Formula & Symmetry & Case & expt. & Method & Remark & Result \\
\hline
HfZrTiN$_3$ & P2/m & neutral Zr-on-Ti antisite defect (Zr$_\text{Ti}$) (site 2 of 2), calculated in a cell of 24 atoms & - & DFT (LDA) & - & density of states within about 0.4 eV of the Fermi level 0.335 states/eV per atom \\
Sr$_6$N$_2$BiSb & Fm$\bar{3}$m & - & - & SCAN & - & mean electron mass 0.20 electron masses \\
MgRh$_4$ZnGa$_2$ & P4/mmm & neutral vacancy on the Ga sublattice (V$_\text{Ga}$) (site 2 of 2), calculated in a cell of 32 atoms & - & DFT (r2SCAN) & - & mean outward shift of the defect site's first shell of neighbours 0.033 Å; largest shift of a host atom 0.059 Å \\
Si$_8$Ge$_5$Sn$_3$ & P3m1 & neutral vacancy on the Ge sublattice (V$_\text{Ge}$) (site 5 of 5), 64-atom cell, chemical potentials of the pure elements & - & GAM & doubtful: it includes the strain energy of another functional's geometry & defect formation energy 1.80 eV \\
Y$_2$BiSbO$_8$ & Cmmm & neutral vacancy on the O sublattice (V$_\text{O}$) (next to 1 Sb and 2 Y), calculated in a cell of 24 atoms & - & hybrid DFT (HSE06) & - & theoretical gap between filled and empty levels 1.111 eV \\
Hg$_3$Mg$_6$SeS$_5$Te$_3$ & P31m & - & - & PET-OMat-S (machine-learned potential) & - & shear modulus (Hill average) 15.50 GPa; Young's modulus (Hill average) 41.59 GPa; highest zone-centre vibration of the computed cell 314.6 cm⁻¹; energy of mixing from HgMg2Se2Te and HgMg2S2Te in the P3m1 structure -1.287 meV/atom; Poisson's ratio (Hill average) 0.341; longitudinal speed of sound in a polycrystal 3.769 km/s \\
Sn3Si5C6Ge2 & P1 & N substituting for C (site 4 of 6), 1 in 12 & - & DFT (LDA) & doubtful: it includes the strain energy of another functional's geometry & substitution energy -1.19 eV \\
SrNiSn$_2$Ge & I4mm & neutral Ni-on-Ge antisite defect (Ni$_\text{Ge}$), calculated in a cell of 25 atoms & - & DFT (r2SCAN) & - & density of states within about 0.4 eV of the Fermi level 0.405 states/eV per atom \\
Ti$_4$Co$_5$Cu & P4/mmm & - & - & DFT-PBEsol & - & elastic constant C33 319.5 GPa; elastic constant C44 68.60 GPa; Poisson's ratio (Hill average) 0.362 \\
Pd2Au7 & P-31m & - & - & rMS-RPBEl & - & volume 16.6 Å³ per atom \\
beta-lithium orthotantalate & - & Ru on the Ta site (Ru$_\text{Ta}$), 1-in-4 replacement & undoped Li3TaO4 (C2/c): smallest direct gap = 4.85 eV (diffuse reflectance) & DFT-PBEsol & doubtful & theoretical widest gap near the Fermi level 1.819 eV \\
Ti$_4$ZnN$_3$ & P6$_3$/mmc & Al on the Zn site (Al$_\text{Zn}$), 25% Al-doped & - & DFT (LDA) & - & density of states within about 0.4 eV of the Fermi level 0.441 states/eV per atom \\
TaNb2Mo3 & P4/mmm & (110) surface, 9.0 Å film & - & DFT (LDA) & - & theoretical band gap 0.00 eV \\
Mg$_2$ZnHgSSe$_3$ & Pm & - & - & DFT-PBEsol & - & mean electron mass 0.10 electron masses \\
discandium carbide & P$\bar{3}$m1 & Cd on the Sc site (Cd$_\text{Sc}$), 1-in-18 replacement & - & r2SCAN+SOC & - & density of states within about 0.4 eV of the Fermi level 0.658 states/eV per atom \\
Ba$_2$Pt$_5$Cu$_5$ & Pmmm & neutral vacancy on the Pt sublattice (V$_\text{Pt}$) (next to 4 Cu and 4 Pt), 24-atom cell, chemical potentials of the pure elements & - & DFT (r2SCAN) & - & defect formation energy 1.90 eV \\
TeAsI & C2/m & - & - & GW (G0W0 from PBEsol) & - & theoretical widest gap near the Fermi level 0.875 eV; theoretical gap between filled and empty levels 0.875 eV \\
(11$\bar{2}$0)-oriented Cs$_5$CuBi$_2$ surface & R$\bar{3}$m & 16.1 Å thick film & - & hybrid DFT (HSE06) & - & mean distance to the nearest neighbour 3.348 Å; distance between the film's outermost nuclei 14.27 Å; shortest distance between two atoms 2.592 Å \\
Fe$_3$Ni$_{20}$B$_6$ & Fm$\bar{3}$m & neutral O in an interstitial position (O$_\text{i}$), calculated in a cell of 29 atoms & - & DFT (r2SCAN) & - & density of states within about 0.4 eV of the Fermi level 0.748 states/eV per atom; spin polarisation near the Fermi level -25.95 %; net spin moment of the cell 14.15 μB; largest spin moment on one atom 3.256 μB \\
(110)-oriented Al$_2$CS surface & I$\bar{4}$2d & 5.3 Å thick film & - & DFT (r2SCAN) & - & ionization potential 5.26 eV \\
KAgSiF6 & P312 & neutral O interstitial, 27-atom cell & - & BEEF-vdW & - & net spin moment of the cell 1.998 μB; largest spin moment on one atom 0.975 μB \\
MoPt$_{12}$In$_3$ & P4/mmm & neutral vacancy on the In sublattice (V$_\text{In}$) (site 2 of 2), 32-atom cell, chemical potentials of the pure elements & - & r2SCAN+SOC & - & defect formation energy 2.62 eV \\
BaAu$_2$Ga$_2$ & I4/mmm & neutral H in an interstitial position (H$_\text{i}$), calculated in a cell of 25 atoms & - & DFT (r2SCAN) & - & largest shift of a host atom 0.377 Å \\
MgPb3S2Se2 & R-3m & - & - & DFT-PBEsol & - & energy of formation -0.72 eV per atom \\
scheelite-type CaMoO4 & I41/a & - & band gap = 4.76 eV (single crystal, optical absorption edge) & optB88-vdW & - & theoretical widest gap near the Fermi level 3.569 eV; theoretical gap between filled and empty levels 3.569 eV \\
YAu$_4$ & C2/m & - & - & DFT (r2SCAN) & - & lattice constant a 9.533 Å; lattice constant b 4.202 Å; lattice constant c 6.719 Å \\
TiNbAl2 & P4/mmm & neutral Ti-on-Al antisite, 32-atom cell & - & DFT (r2SCAN) & - & density of states within about 0.4 eV of the Fermi level 0.615 states/eV per atom \\
Sc$_3$RhNi$_2$Ge$_3$ & Amm2 & - & - & DFT (r2SCAN) & - & lattice constant a 3.900 Å; lattice constant b 11.09 Å; lattice constant c 6.548 Å; density 6.721 g/cm³; mean distance to the nearest neighbour 2.563 Å; mean distance from Ge to its 9 nearest neighbours 2.640 Å \\
Y$_2$Sc$_2$GaN$_5$ & R3m & Mn on the Sc site (Mn$_\text{Sc}$) (site 2 of 2), 1-in-6 replacement & - & DFT (r2SCAN) & - & net spin moment of the cell 4 μB; largest spin moment on one atom 3.603 μB \\
Cs2KRbTeSe5 & Cm & - & - & hybrid DFT (HSE06) & - & theoretical band gap 1.76 eV \\
Zn$_5$SSe$_2$Te$_2$ & Cm & neutral vacancy on the Zn sublattice (V$_\text{Zn}$) (next to 1 S and 3 Se), 30-atom cell, chemical potentials of the pure elements & - & r2SCAN+D4 & - & defect formation energy 3.28 eV \\
HfRh4Zn2Si & P4/mmm & Al substituting for Si, 1 in 4 & - & DFT-PBEsol & - & density of states within about 0.4 eV of the Fermi level 0.232 states/eV per atom \\